Calculated properties

Compound & Space group & Case & Method & Remark & Result & measured \\
\hline
Ir$_{2}$B$_{3}$ & C2/m & under uniaxial strain of +0.75% in the [001] direction & r²SCAN & - & density of states within about 0.2 eV of the Fermi level 0.298 states/eV per atom; energy relative to the unstrained cell 0.308 meV/atom; uniaxial stress, positive in tension 1.230 GPa & - \\
Ta$_{2}$Co & I4/mcm & - & LAK & - & density of states within about 0.2 eV of the Fermi level 0.828 states/eV per atom & - \\
WHfTe$_{4}$ & - & free-standing 2D crystal & LDA & - & density of states within about 0.2 eV of the Fermi level 0.666 states/eV per atom & - \\
SnSeTe & P3m1 & on the lattice of PtSeTe & r²SCAN & - & density of states within about 0.2 eV of the Fermi level 0.340 states/eV per atom & - \\
SbVO$_{4}$ & P$\bar{6}$m2 & - & PBE+D3(BJ) & - & density of states within about 0.2 eV of the Fermi level 0.487 states/eV per atom; spin polarisation near the Fermi level -29.68 %; largest spin moment on one atom 0.525 μB & - \\
MnFeNi6 & P4/mmm & +0.5% biaxial strain in the (100) plane & GGA-PBE & - & density of states within about 0.2 eV of the Fermi level 0.702 states/eV per atom; spin polarisation near the Fermi level -42.47 %; largest spin moment on one atom 3.297 μB; energy relative to the unstrained cell 0.345 meV/atom & - \\
InBPAs & Pmm2 & - & PBE+D3(BJ) & doubtful & density of states within about 0.2 eV of the Fermi level 0.082 states/eV per atom & - \\
VNbC$_{2}$ & R$\bar{3}$m & - & GGA-PBE & - & density of states within about 0.2 eV of the Fermi level 0.450 states/eV per atom; mean Fermi velocity 4.684 10⁵ m/s & - \\
Mo$_{2}$Ni$_{3}$Ag$_{3}$ & Pm & sheared by +3% between the [010] and [100] axes & GGA-PBE & - & density of states within about 0.2 eV of the Fermi level 0.935 states/eV per atom; energy relative to the unstrained cell 2.079 meV/atom; shear stress 1.477 GPa & - \\
VNi2 & I4/mmm & - & GGA-PBE & - & density of states within about 0.2 eV of the Fermi level 0.778 states/eV per atom; mean Fermi velocity 2.315 10⁵ m/s; elastic constant C11 228.9 GPa; elastic constant C12 237.0 GPa; elastic constant C13 141.1 GPa; elastic constant C33 352.3 GPa & - \\
D022 vanadium trialuminide & - & - & r²SCAN & - & density of states within about 0.2 eV of the Fermi level 0.214 states/eV per atom; mean Fermi velocity 2.033 10⁵ m/s & - \\
Fe3Sn2 & R-3m & - & GGA-PBEsol & - & density of states within about 0.2 eV of the Fermi level 0.559 states/eV per atom; spin polarisation near the Fermi level 9.56 %; largest spin moment on one atom 2.056 μB & ordered moment 2.1 μB (single crystal, for Fe, 5 K, saturation magnetization per Fe) \\
B20 PtGa & - & - & GGA-PBE & - & density of states within about 0.2 eV of the Fermi level 0.232 states/eV per atom & - \\
Li$_{2}$AgSn$_{2}$ & I4$_{1}$/amd & - & GGA-PBE & - & density of states within about 0.2 eV of the Fermi level 0.249 states/eV per atom & - \\
CoRuPt2Ni4 & Pmmm & - & LDA & doubtful & density of states within about 0.2 eV of the Fermi level 1.486 states/eV per atom & - \\
TiNbCN & R3m & - & GGA-PBEsol & - & density of states within about 0.2 eV of the Fermi level 0.340 states/eV per atom; mean Fermi velocity 6.435 10⁵ m/s & - \\
SnH4 & Cmcm & - & GGA-PBE & - & density of states within about 0.2 eV of the Fermi level 0.150 states/eV per atom & - \\
Nb & Im-3m & - & r²SCAN & - & density of states within about 0.2 eV of the Fermi level 1.458 states/eV per atom; mean Fermi velocity 5.832 10⁵ m/s & - \\
MnCrS$_{2}$Br$_{2}$ & - & free-standing 2D crystal, constrained to the CoCrS$_{2}$Br$_{2}$ lattice & AM05 & - & density of states within about 0.2 eV of the Fermi level 0.561 states/eV per atom; spin polarisation near the Fermi level -21.72 %; largest spin moment on one atom 3.042 μB & - \\
Ti$_{2}$AlN MAX phase & - & under biaxial strain of -2.4% in the (0001) plane & r²SCAN & - & density of states within about 0.2 eV of the Fermi level 0.440 states/eV per atom & - \\
MgAl$_{2}$ & Fd$\bar{3}$m & +1.5% (001) biaxial strain, out-of-plane dimension fixed & SCAN & - & density of states within about 0.2 eV of the Fermi level 0.338 states/eV per atom; energy relative to the unstrained cell 3.544 meV/atom; mean in-plane stress, positive in tension 2.043 GPa & - \\
TiTaGe2 & Pmm2 & -1% biaxial strain in the (100) plane & GGA-PBEsol & - & density of states within about 0.2 eV of the Fermi level 0.461 states/eV per atom; mean Fermi velocity 5.673 10⁵ m/s; mean in-plane stress, positive in tension -1.941 GPa & - \\
antifluorite dirhodium phosphide & - & constrained to the Rh$_{2}$As lattice & LDA & - & density of states within about 0.2 eV of the Fermi level 0.374 states/eV per atom; mean Fermi velocity 7.560 10⁵ m/s & - \\
Ag$_{2}$CuIn$_{3}$Sn$_{2}$ & Pm & sheared by +2.25% between the [010] and [100] axes & GGA-PBE & - & density of states within about 0.2 eV of the Fermi level 0.377 states/eV per atom; energy relative to the unstrained cell 0.156 meV/atom; shear stress 0.141 GPa & - \\